Simulation summary

Compound  Symmetry  System  Method  Volume [Å³/atom]  measured
chalcopyrite ZnGeSb2  I-42d, no. 122  -  r²SCAN  28.5  -
WNF  P21/c, no. 14  spin-restricted  r²SCAN  12.4  -
Fe4SnSe3S2  P1, no. 1  -  r2SCAN+rVV10  22.2  -
Ru2P2S  Pnma, no. 62  -  r2SCAN+rVV10  14.5  -
Sc5Ni2Bi  I4/mcm, no. 140  spin-restricted  r²SCAN  20.4  -
B28C3  P1, no. 1  -  SCAN  7.2  -
CoRh2  P63/mmc, no. 194  -  r²SCAN  13.0  -
Sc15Si20Bi6  P-62m, no. 189  spin-restricted  r2SCAN+rVV10  20.1  -
CaMoO3  P-1, no. 2  -  r2SCAN+rVV10  12.2  CaMoO3 (Pnma): volume 11.84 Å³/atom (diffraction)
SrY2ZnO5  P4/ncc  -  r²SCAN  13.1  -
Sn2NbTe6  P2/m, no. 10  -  r2SCAN+rVV10  31.6  -
SrMo2O4  P4/mmm, no. 123  -  r²SCAN  12.3  -
Fe3AlO6  R3, no. 146  -  HSE06  9.7  -
MgScTiS4  Pm, no. 6  -  r²SCAN  20.7  -
ScGa2CrSe6  P21/m, no. 11  -  r2SCAN+rVV10  24.6  -
Cu2Co5O8  P-3m1, no. 164  -  r2SCAN+U  10.3  -
Ir2MnGa  P4/mmm, no. 123  -  PBEsol  13.4  -
RhSnSb  Cmce  no spin  r2SCAN+rVV10  20.8  -
NiTiB6N6F6  P312  -  r2SCAN+rVV10  10.1  -
Hf5Ti2B2  C2/m, no. 12  -  r²SCAN  17.2  -
HfAsSe  Immm, no. 71  -  r2SCAN+D4  20.0  -
SrRuO4  P21/c  -  r²SCAN  14.1  -
CoAl2  P21/c  -  r²SCAN  12.6  -
ScSbF6  P21, no. 4  -  r2SCAN+rVV10  15.1  -
Ni3SiO5  R-3, no. 148  -  r2SCAN+U  11.9  -
AgAl2O4  Pnnm, no. 58  -  r²SCAN  14.2  -
Ti4Nb2Mn6Sn  R-3m, no. 166  -  r²SCAN  15.7  -
SbO(AsO4)  C2/c, no. 15  spin-restricted  r2SCAN+rVV10  13.2  SbO(AsO4) (P212121): volume 14.04 Å³/atom (diffraction)
Au2Sn  C2/m, no. 12  spin-restricted  r²SCAN  21.4  -
Co15Ni2Pd  P-31m, no. 162  -  r²SCAN  11.2  -
Au2MoS4  P21/m, no. 11  -  r2SCAN+rVV10  20.9  -
Ge3N4  Cmmm, no. 65  -  r²SCAN  10.3  -